rev-vdW-DF2 gives cotunnite-type Cl2Sn an a-axis lattice constant of 7.743 angstrom, a unit-cell edge length b of 4.380 angstrom and a unit cell dimension c of 9.236 angstrom. Experimentally, it has a = 7.793, b = 4.43, c = 9.207 Å (diffraction, on the paper's own axes).
optB88-vdW gives TiAu2 intermetallic (space group I4/mmm) an a-axis lattice constant of 3.462 angstrom and a unit cell dimension c of 8.602 angstrom. In the lab, TiAu2 (I4/mmm) shows a = 3.419, c = 8.514 Å (C11b).
rVV10 gives K3S4Sb (space group Cmc21) an a-axis lattice constant of 10.622 angstrom, a unit-cell edge length b of 11.254 angstrom and a unit cell dimension c of 7.669 angstrom. Experimentally, K3S4Sb (Cmc21) has a = 10.712, b = 11.289, c = 7.705 Å (diffraction, on the paper's own axes).
HSE06+D3 predicts that rock-salt TiN (space group Fm-3m) has an a-axis lattice constant of 4.160 angstrom. Experiment gives it a = 4.24 Å.
MS2 gives KCu3S2 (space group C2/m) an a-axis lattice constant of 14.380 angstrom, a unit-cell edge length b of 3.839 angstrom, a unit cell dimension c of 8.243 angstrom and an angle between the a and c axes of 112.73 degrees. When it is measured, a = 14.773, b = 3.946, c = 8.182 Å (single crystal, X-ray diffraction, on the paper's own axes).
optB86b-vdW gives portlandite (CaH2O2) an a-axis lattice constant of 3.578 angstrom and a unit cell dimension c of 4.807 angstrom. In experiments on it, a = 3.6, c = 4.9 Å (CdI2 type).
vdW-DF3-opt2 predicts that AlC3Ta4 MAX phase has an a-axis lattice constant of 3.087 angstrom and a unit cell dimension c of 24.615 angstrom. In experiments on it, a = 3.11, c = 24.1 Å (α, 413 MAX phase).
r²SCAN+rVV10 gives the yttrium boride YB4 (space group P4/mbm) an a-axis lattice constant of 7.095 angstrom and a unit cell dimension c of 4.011 angstrom. Experiment gives YB4 (P4/mbm) a = 7.111, c = 4.017 Å.
r2SCAN meta-GGA gives klockmannite CuSe (space group P63/mmc) an a-axis lattice constant of 3.985 angstrom and a unit cell dimension c of 17.352 angstrom. In experiments on it, a = 3.93, c = 17.22 Å (klockmannite).
HSE06+D3 predicts that Sc2Co intermetallic (space group I4/mcm) has an a-axis lattice constant of 6.273 angstrom and a unit cell dimension c of 5.639 angstrom. When Sc2Co (I4/mcm) is measured, a = 6.375, c = 5.616 Å (CuAl2 type).
HSEsol gives layered perovskite Nd2O7Ti2 an a-axis lattice constant of 7.600 angstrom, a unit-cell edge length b of 5.427 angstrom, a unit cell dimension c of 12.961 angstrom and an angle between the a and c axes of 98.50 degrees. Experiment gives it a = 7.675, b = 5.466, c = 13.005 Å (monoclinic layered perovskite, ceramic, X-ray diffraction, on the paper's own axes).
RPBE gives 1T-S2Ti (remark: it relaxed far from the starting structure) an a-axis lattice constant of 3.458 angstrom and a unit cell dimension c of 7.702 angstrom. When it is measured, a = 3.411 Å (powder X-ray diffraction).
rev-vdW-DF2 gives downeyite (O2Se) an a-axis lattice constant of 8.332 angstrom and a unit cell dimension c of 5.129 angstrom. Experiment gives it a = 8.37, c = 5.061 Å (C47 type).
DFT (PBEsol) gives AsClHg3S4 (space group P63mc) an a-axis lattice constant of 7.445 angstrom and a unit cell dimension c of 8.964 angstrom. In experiments on AsClHg3S4 (P63mc), a = 7.451, c = 9.003 Å (hexagonal).
r²SCAN+rVV10 gives tetragonal Na3PS4 (space group P-421c) an a-axis lattice constant of 6.870 angstrom and a unit cell dimension c of 7.051 angstrom. As measured, it has a = 6.956, c = 7.088 Å (tetragonal, powder XRD).
OFR2 gives the calcium carbide CaC2 (space group I4/mmm) an a-axis lattice constant of 3.821 angstrom and a unit cell dimension c of 6.346 angstrom. In experiments on it, a = 3.89, c = 6.38 Å (I, tetragonal).
r2SCAN meta-GGA predicts that OsAl2 intermetallic (space group I4/mmm) has an a-axis lattice constant of 3.154 angstrom and a unit cell dimension c of 8.304 angstrom. In the lab, OsAl2 (I4/mmm) shows a = 3.162, c = 8.302 Å.
BEEF-vdW predicts that spinel CdIn2S4 has an a-axis lattice constant of 11.067 angstrom. Experimentally, it has a = 10.797 Å (spinel).
revTPSS predicts that Ga3Ge2Nd3O10S3 (space group P-62c) has an a-axis lattice constant of 10.085 angstrom and a unit cell dimension c of 7.366 angstrom. Experiment gives it a = 10.016, c = 7.337 Å (hexagonal, single crystal).
PBE0 gives the terbium boride TbB4 (space group P4/mbm) an a-axis lattice constant of 7.089 angstrom and a unit cell dimension c of 4.018 angstrom. In experiments on TbB4 (P4/mbm), a = 7.122, c = 4.032 Å (UB4 type).
revPBE gives CoPS3 (space group C2/m) (remark: it relaxed far from the starting structure) an a-axis lattice constant of 5.822 angstrom, a unit-cell edge length b of 10.085 angstrom, a unit cell dimension c of 9.352 angstrom and an angle between the a and c axes of 108.09 degrees. In experiments on it, a = 5.895, b = 10.19 Å (monoclinic layered, single crystal, 160 K, single-crystal neutron diffraction, on the paper's own axes).
LAK gives the molybdenum germanide Mo5Ge3 (space group P63/mcm) an a-axis lattice constant of 7.520 angstrom and a unit cell dimension c of 5.164 angstrom.
DFT (PBEsol) gives D023 Al3Hf an a-axis lattice constant of 3.966 angstrom and a unit cell dimension c of 17.043 angstrom. As measured, it has a = 3.99, c = 17.15 Å (X-ray diffraction).
BLYP predicts that the nickel boride Ni3B (space group Pnma) has an a-axis lattice constant of 5.219 angstrom, a unit-cell edge length b of 6.767 angstrom and a unit cell dimension c of 4.491 angstrom. In the lab, Ni3B (Pnma) shows a = 5.222, b = 6.617, c = 4.392 Å (293 K, diffraction, on the paper's own axes).